First-principles data

1. BaSe₂S (P-42₁m, No. 113): DFT (PBEsol) elastic constant C33 56.64 GPa, elastic constant C44 25.53 GPa, Poisson's ratio (Hill average) 0.257, longitudinal speed of sound in a polycrystal 3.519 km/s, transverse speed of sound in a polycrystal 2.013 km/s, elastic Debye temperature 223.7 K
2. CaSn2, (10-10) film, about 12 Å thick, with Pb for the outermost Sn: TASK density of states within about 0.2 eV of the Fermi level 0.316 states/eV per atom
3. MgCd3Te4 (P-43m), Cu substituting for Cd, 1 in 12: DFT (PBEsol) (remark: doubtful) net spin moment of the cell 0.147 μB, largest spin moment on one atom 0.028 μB
4. Mn3Si (R-3m): r²SCAN+rVV10 volume 11.9 Å³ per atom; vs observed: Mn3Si (Fm-3m): volume = 11.71 Å³/atom (diffraction)
5. Sr₄O₂TeSe (Amm2, No. 38): SevenNet-l3i5 (machine-learned potential) formation energy -2.25 eV per atom
6. MgNiO3 (R-3), (0001) surface, 13.5 Å film: PET-OMAD-S (machine-learned potential) surface energy 0.89 J/m²
7. Pb₃Sn₂Se₅ (lead tin selenide) (Immm, No. 71), (010) surface, 9.1 Å thick film: PET-MAD-S 1.6 (machine-learned potential) surface energy 0.30 J/m²
8. Zn₂SnGeO₆ (R3, No. 146): DFT (PBEsol) density 6.670 g/cm³, mean distance to the nearest neighbour 1.946 Å, lattice constant a 5.154 Å, lattice constant c 13.57 Å, mean distance from Sn to its 6 nearest neighbours 2.075 Å, mean distance from Ge to its 6 nearest neighbours 1.924 Å
9. Ge4C (C2/m): DFT (PBEsol) (remark: without LO-TO splitting) highest zone-center phonon 646 cm⁻¹
10. Zr₃Rh₂PdAl₂In (Amm2, No. 38): MS-PBEl volume 17.9 Å³ per atom
11. Sc₃Zr₅N₈ (scandium zirconium nitride) (R-3m, No. 166), C at the N position (next to 3 Sc and 3 Zr), substituted fraction x = 1/16: hybrid DFT (HSE06) density of states within about 0.4 eV of the Fermi level 0.208 states/eV per atom
12. intermetallic La₄CuZn (110) surface (P4/mmm, No. 123), 7.9 Å thick film: HSE12 work function 2.75 eV
13. YAsSe (Pnma, No. 62): PET-OMAD-S+D3(BJ) (machine-learned potential) volume 20.7 Å³ per atom
14. yttrium indium oxide (P6₃cm, No. 185), Si at the O position (site 3 of 4), substituted fraction x = 1/18: DFT (r2SCAN) substitution energy 8.92 eV
15. LiIrF₆ (lithium iridium fluoride) (R-3, No. 148): hybrid DFT (HSE06) magnetic moment 0.25 μB per atom
16. MoNiP (molybdenum nickel phosphide) (Pnma, No. 62): DFT (r2SCAN) lattice constant a 5.752 Å, lattice constant b 3.627 Å, lattice constant c 6.987 Å, density 8.458 g/cm³, mean distance to the nearest neighbour 2.290 Å, shortest distance between two atoms 2.221 Å; vs observed: MoNiP (ordered Fe2P (C22) type, P-62m): density = 8.26 g/cm³ (measured density)
17. WC-type hafnium monosulfide (11-20) surface, 10.1 Å thick film: DFT (r2SCAN) density of states within about 0.2 eV of the Fermi level 0.658 states/eV per atom
18. Ag₂ZnSiO₄ (Pc, No. 7): hybrid DFT (HSE06) theoretical widest gap near the Fermi level 2.237 eV, theoretical gap between filled and empty levels 2.237 eV
19. FePt2Cu (Pmmm): GAM density of states within about 0.4 eV of the Fermi level 0.750 states/eV per atom, largest spin moment on one atom 3.344 μB
20. intermetallic TiTaIn₂ (P4/mmm, No. 123): DFT-LDA theoretical band gap 0.00 eV
21. intermetallic Pd₂Au₃AgIn₃ (P-62m, No. 189), neutral Au-site vacancy, 27-site supercell, all Δμ = 0 relative to the elemental phases: DFT (PBEsol) formation energy 0.42 eV
22. intermetallic Ta₂Mo (P4/nmm, No. 129): DFT (r2SCAN) lattice constant a 3.226 Å, lattice constant c 9.916 Å, density 14.73 g/cm³, mean distance to the nearest neighbour 2.799 Å, shortest distance between two atoms 2.745 Å
23. In₂AlP₃ (indium aluminum phosphide) (Cmc2₁, No. 36): DFT (PBEsol) theoretical band gap 1.24 eV
24. GaIn₃AlN₅ (gallium indium aluminum nitride) (Imm2, No. 44): HSE12s theoretical band gap 1.55 eV